DFT results

## shandite-type Ni3Sn2S2 (R-3m), +1.2% uniaxial strain along [0001]
DFT (PBEsol) results
electron-phonon resistivity at 300 K: 45.6 μΩ cm
measured: unstrained Ni3Sn2S2 (R-3m): resistivity 40 μΩ cm (polycrystal, 98% dense, 300 K, Linseis LSR3-800)

## Ti (P6/mmm), +1% uniaxial strain parallel to [1-100]
DFT (PBEsol) results
electron-phonon resistivity at 300 K: 53.3 μΩ cm
measured: unstrained Ti (P63/mmc): resistivity 39 μΩ cm (polycrystal, 273 K, handbook value)

## hcp Mg (P6₃/mmc)
DFT (PBEsol) results
electron-phonon resistivity at 300 K: 3.8 μΩ cm
measured: resistivity 4.47 μΩ cm (hcp, 293 K)

## fluorite-type CoSi₂ (Fm-3m), -1% uniaxial strain parallel to [001]
DFT (PBEsol) results
electron-phonon resistivity at 300 K: 9.0 μΩ cm
measured: unstrained CoSi2 (Fm-3m): resistivity 15 μΩ cm (single crystal, 298 K, high residual resistivity from defects)

## Li₂F (P-3m1)
DFT (r2SCAN) results
electron-phonon resistivity at 300 K: 7.7 μΩ cm

## ScAuGe (P6₃mc)
DFT (PBEsol) results
remark: doubtful
electron-phonon resistivity at 300 K: 53.6 μΩ cm
measured: resistivity 60 μΩ cm (polycrystal, 300 K)

## hexagonal close-packed Li
DFT (PBEsol) results
electron-phonon resistivity at 300 K: 10.1 μΩ cm
measured: Li (Im-3m): resistivity 9.32 μΩ cm (295 K, ideal, residual resistivity subtracted)

## TaMoCO (P3m1)
DFT (PBEsol) results
electron-phonon resistivity at 300 K: 65.3 μΩ cm

## AlB2-type YB₂ (P6/mmm), +1% uniaxial strain parallel to [11-20]
DFT (r2SCAN) results
electron-phonon resistivity at 300 K: 15.1 μΩ cm
measured: unstrained YB2 (P6/mmm): resistivity 39 μΩ cm (300 K)

## bct In, (110) biaxial strain, ε∥ = +1.5%, ε⊥ = 0
DFT (r2SCAN) results
electron-phonon resistivity at 300 K: 12.6 μΩ cm
measured: unstrained In (I4/mmm): resistivity 8 μΩ cm (293 K, bulk metal)

## Mo₂CSi (P-6m2)
DFT (r2SCAN) results
electron-phonon resistivity at 300 K: 23.1 μΩ cm

## ordered Zr₀.₅Ti₀.₅N (P-6m2), using the ZrMoN₂ cell parameters
DFT (r2SCAN) results
electron-phonon resistivity at 300 K: 37.0 μΩ cm